Simulation summary

| Crystal | Space group | System | Method | Remark | Volume [Å³ per atom] | measured |
|---|---|---|---|---|---|---|
| rhombohedral GdCuO2 | R-3m, rhombohedral | - | HSE06 | - | 16 | - |
| hexagonal La2O2S | P-3m1, trigonal | -3% uniaxial strain along [1-100] | LDA | - | 19 | unstrained La2O2S (P-3m1): volume = 19.70 Å³/atom (diffraction) |
| tetragonal YPdAl5 | P4/mmm, tetragonal | - | PET-OMAD-S (machine-learned potential) | - | 18 | - |
| tetragonal Sr2Pd4As3Sb | P-4m2, tetragonal | - | PBEsol | - | 20 | - |
| monoclinic Ta3W2 | C2/m, monoclinic | - | r2SCAN | - | 17 | - |
| tetragonal RhNi3Al4 | P4/mmm, tetragonal | - | HSE06 | - | 12 | - |
| tetragonal UCuBi2 | P4/nmm, tetragonal | - | r2SCAN | not the ground state | 25 | - |
| tetragonal Cs2VCl5Br | I4mm, tetragonal | - | r2SCAN | - | 31 | - |
| hexagonal SrAu3Al2 | P6/mmm, hexagonal | - | MS-PBEl | - | 20 | - |
| orthorhombic W2CoAg | Pmm2, orthorhombic | at 6 GPa | MACE-MPA-0 (machine-learned potential) | - | 14 | - |
| triclinic Sc2Si4O11 | P-1, triclinic | - | r2SCAN+D3(BJ) | - | 14 | - |
| cubic PdP2 | Pa-3, cubic | - | r2SCAN | - | 16 | - |